Calculated properties

compound, space group, case, theory, result, experiment
trigonal V3WSi2C2, "P3m1, no. 156", -, PBEsol, bulk modulus B0 229 GPa, -
cubic BaSrAgBi, "F-43m, no. 216", (111) in-plane biaxial strain of +4.5%, HSE06, cell volume per atom 37.5 Å^3/atom, -
tetragonal TaMoN, "P4/nmm, no. 129", -, PBEsol, average DOS within approximately ±0.2 eV of the Fermi level 0.263 states/eV per atom, -
KTlBa2Br6, R3, on the lattice of KTlPb2Br6, PET-MAD-S 1.6 (machine-learned potential), lowest Γ-point phonon frequency excluding acoustic modes (imaginary reported as negative) 25.78 1/cm, -
La2Ge2Se, R-3m, -, GAM, ΔEf -0.90 eV per atom, -
monoclinic InAl3N3As, "Pm, no. 6", -, HSE06, average DOS within approximately ±0.2 eV of the Fermi level 0.032 states/eV per atom, -
rhombohedral SnSi13, "R3m, no. 160", -, PET-OMat-S (machine-learned potential), lowest Γ-point phonon frequency excluding acoustic modes (imaginary reported as negative) 47.65 1/cm; mean phonon thermal conductivity κph at a temperature of 300 K 42.66 W m⁻¹ K⁻¹; basal-plane (⊥ c) lattice thermal conductivity at T = 300 K 54.99 W m⁻¹ K⁻¹; c-axis phonon thermal conductivity κph at T = 300 K 18.00 W m⁻¹ K⁻¹; mean κ_lat of the monoisotopic crystal at T = 300 K 45.63 W m⁻¹ K⁻¹, -
cubic BaZrO3, Pm-3m, -, MACE-MPA-0 (machine-learned potential), cell volume per atom 15.4 Å^3/atom, volume = 14.73 Å³/atom (diffraction)